{"compound": "PdAuIn4", "space_group": "P4/mmm", "method": "HSEsol", "remark": "without LO-TO splitting", "highest optical phonon frequency at Γ [cm⁻¹]": 171}
{"compound": "TiSi4C5", "space_group": "I-4", "method": "r2SCAN meta-GGA", "remark": "without LO-TO splitting", "highest optical phonon frequency at Γ [cm⁻¹]": 823}
{"compound": "RbLi2YCl6", "space_group": "R-3", "method": "DFT (PBEsol)", "remark": "without LO-TO splitting", "highest optical phonon frequency at Γ [cm⁻¹]": 323}
{"compound": "Rb2SiH6", "space_group": "Fm-3m", "method": "AM05", "remark": "without LO-TO splitting", "highest optical phonon frequency at Γ [cm⁻¹]": 1740, "measured": "highest zone-centre phonon 1742 cm⁻¹ (powder, Raman)"}